First-principles data

Na₂MoO₄ (space group I4₁/amd), F incorporated on the O sublattice, 1 of 16 replaced by LAK => net spin moment of the cell 1 μB, largest spin moment on one atom 0.722 μB
ZrO2 (space group P42/nmc), (100) surface, 10.8 Å film by HSE06@PBE => electron affinity 1.53 eV; vs observed: ZrO2 (phase not stated): electron affinity = 2.5 eV
ordered InP₀.₅As₀.₅ (space group R3m), neutral vacant P site, calculated in a cell of 28 atoms by HSE06 => theoretical widest gap near the Fermi level 0.803 eV, theoretical gap between filled and empty levels 0.029 eV, net spin moment of the cell 1 μB, largest spin moment on one atom 0.070 μB
GeSb₂Te₄(101̄1) surface (space group R3̄m), 3.7 Å slab by PBEsol => density of states within about 0.2 eV of the Fermi level 0.517 states/eV per atom
Ga₃As₂Sb(010) surface (space group Cc), 3.6 Å slab by HSE06@PBE => electron affinity 3.33 eV
CuInAlO₄ (space group R3m) by PBEsol => lattice constant a 3.304 Å, lattice constant c 24.72 Å
Cs₅Sr₂Sb₃ (space group I4/mmm) by PBE (remark: doubtful: the gap is so narrow that the bands may be inverted) => hole mass (harmonic mean over directions) 0.572 m_e
HfSeTe (space group P3m1), two-dimensional crystal, 3 ML by PBE+D3(BJ) (remark: doubtful) => work function 4.85 eV
BN (space group Fmm2), two-dimensional crystal, 4 ML by LDA => electron affinity 2.47 eV; vs observed: BN (cubic, F-43m): electron affinity = -0.3 eV
NiSi₂ (space group I4/mcm), neutral vacant Si site, 24-atom supercell at +0.8% equibiaxial strain parallel to (001), Si-rich growth conditions by PBE (remark: doubtful: it includes the strain energy of another functional's geometry) => defect formation energy 0.27 eV
ordered SnS₀.₅Se₀.₅(100) surface (space group Pmn2₁), 6.2 Å slab by PET-MAD-S 1.6 (machine-learned potential) => surface energy 0.51 J/m2
Ti₂NbAl₃ (space group P3̄m1) by PBE => density of states within about 0.2 eV of the Fermi level 0.646 states/eV per atom
θ-Al₂Cu(101) surface (space group I4/mcm), 5.6 Å slab by LDA => density of states within about 0.2 eV of the Fermi level 0.309 states/eV per atom
ordered W₀.₅Mo₀.₅S₂ (space group Cm) by PBE => theoretical smallest direct gap 1.577 eV; vs observed: W0.5Mo0.5S2 (alloy, P63/mmc): smallest direct gap = 1.85 eV (photoluminescence)
K2NiF4-type Ba₂ZrO₄(001) surface, 20.2 Å slab by HSE06@PBE => theoretical band gap 4.18 eV
BiSb3Se2Te4 (space group Cm), sheet, 1 layer by LDA => electron affinity 4.63 eV
NbWS3Se (space group P3m1) by vdW-DF => elastic constant C44 5.74 GPa
CrB-type ZrSi by PBE (remark: doubtful: the average over energy may be far from the value at the Fermi level itself, and can even change the other way) => density of states within about 0.4 eV of the Fermi level 0.324 states/eV per atom
Ga2PSb (space group P3m1), (11-20) surface, 6.2 Å film by PW91 => ionization energy 5.07 eV
ordered Si₀.₅Sn₀.₅ (space group P3m1) by PET-MAD-S 1.6 (machine-learned potential) => energy of formation 0.13 eV/atom
α-Ge₃N₄, neutral vacant Ge site (site 1 of 2), calculated in a cell of 28 atoms by PBEsol (remark: doubtful: differences from other cells or methods may come from unequal k-meshes, smearings or other settings) => largest spin moment on one atom 0.377 μB
alpha-quartz GeO₂(0001) surface (space group P3₁21), 9.5 Å slab by PBEsol => ionization energy 8.25 eV
NaCl-type SrTe(110) surface, 4.7 Å slab by HSEsol => electron affinity 2.16 eV; vs observed: SrTe (Fm-3m): electron affinity = 2.4 eV (temperature dependence of conductivity and thermionic emission)
W₂FeB₂ (space group Immm) by PBE => lattice constant a 3.171 Å, lattice constant b 4.586 Å, lattice constant c 7.136 Å, density 14.24 g/cm³, mean distance to the nearest neighbour 2.108 Å, mean distance from Fe to its 4 nearest neighbours 2.084 Å
NiPd(101̄0) surface (space group P3̄m1), 4.7 Å slab by MEAM (force field) => surface energy 1.28 J/m2
CdI2-type HfSe₂ by PBE+D3(BJ) => lattice constant a 3.722 Å, lattice constant c 6.128 Å; vs observed: a = 3.747 Å
ordered W₀.₈Mo₀.₂(0001) surface (space group R3̄m), 4.5 Å slab by PBEsol => work function 4.04 eV
Al(101̄1) surface (space group R3̄m), 5.8 Å slab by WC => density of states within about 0.2 eV of the Fermi level 0.274 states/eV per atom
ordered Ge₀.₂₅Si₀.₇₅ (space group P3m1) by r²SCAN => volume 20.7 Å³/atom
PdSe2 (space group Pa-3), (010) surface, 12.5 Å film by optB86b-vdW => density of states within about 0.2 eV of the Fermi level 0.461 states/eV per atom
AgAl (space group Pmmn), neutral H interstitial, under -1.2% of biaxial strain in the (010) plane, 32-atom cell, Ag-rich by MACE-MPA-0 (machine-learned potential) => defect formation energy 0.64 eV
ordered InSe₀.₅S₀.₅ (space group R3m) by MACE-MPA-0+D3(BJ) (machine-learned potential) => energy of formation -0.54 eV/atom